First-principles data

Within PBE, the (001) facet of NbTa2C3 [Immm] (9.5 Å film) is found to have a near-Fermi-level density of states (DOS, window half-width ≈ 0.2 eV) of 0.405 states/eV per atom. The (100) surface of ZrGa3 [I4/mmm] (7.8 Å film) was studied in PBE, where its surface energy σ equals 1.4 J m⁻². Within PBEsol, the (100) facet of AlVLi2O4 [Pmmn] (10.1 Å film) is found to have an IP of 2.5 eV. The (100) facet of Li2GeO3 [Cmc21] (14.5 Å film) was studied in HSE06@PBE, where its IP equals 7.5 eV. Within rev-vdW-DF2, CrAsSe4 [P2/m] is found to have a near-Fermi-level density of states (DOS, window half-width ≈ 0.2 eV) of 0.498 states/eV per atom, an electron spin polarization in an energy window around EF of 15.69 % and a largest atomic spin magnetic moment of 2.289 μ_B. Within PBEsol, a sheet of ZrBr [R-3m] (1 layer) is found to have a theoretical E_gap of 0.0 eV. Zr substituting for Hf in HfTi2C3 [P-3m1] (1 in 4) was studied in r²SCAN, where its unit-cell parameter a equals 3.150 Å, its c lattice constant equals 7.685 Å, its average distance from the impurity site to the 6 nearest atoms equals 2.288 Å and its ΔV_atom/V_atom equals 0.470 %. Within HSE06@PBE, an ultrathin sheet of ZnCdCl4 [C2/m] (1 layer) is found to have a CBM depth below vacuum of 3.4 eV. Bi4Sb4TeSe11 [Pm] was studied in HSE06 (remark: doubtful: it includes the strain energy of another functional's geometry), where its alloy formation enthalpy from the C2/m parent compounds BiSbTe3 and BiSbSe3 equals -5.386 meV per atom. Experimentally, CdTe (P63mc) has a band gap of 1.47 eV (film, UV-Vis absorption). The (10-10) facet of hexagonal CdTe (12.1 Å film) was studied in PW91, where its theoretical E_gap equals 1.3 eV. LaNi2SiGe [Fmm2] was studied in PBEsol, where its ρ_calc equals 7.242 g/cc, its average nearest-neighbor distance equals 2.489 Å, its average nearest-neighbor distance around Ge (CN = 5) equals 2.422 Å and its average nearest-neighbor distance around Si (CN = 5) equals 2.366 Å. LiNO3 [R-3c] was studied in HSE06@PBE, where its theoretical largest Eg near the Fermi energy equals 5.247 eV and its theoretical electronic gap between occupied and empty levels equals 5.247 eV. Within r²SCAN, the (111) facet of K2S [Fm-3m] (17.2 Å film) is found to have an average nearest-neighbor distance of 3.204 Å, a distance between the top and bottom atomic planes of the slab of 14.96 Å and a smallest interatomic separation of 3.199 Å. The (110) facet of zincblende BP (6.4 Å film) was studied in SCAN (remark: doubtful: it includes the strain energy of another functional's geometry), where its surface energy σ equals 2.1 J m⁻². The (0001) facet of SnCu3 [P63/mmc] (4.3 Å film) was studied in WC, where its near-Fermi-level density of states (DOS, window half-width ≈ 0.2 eV) equals 0.477 states/eV per atom. chalcopyrite CdGeP2 [I-42d] was studied in vdW-DF-cx, where its electron effective mass m* equals 0.06 m0.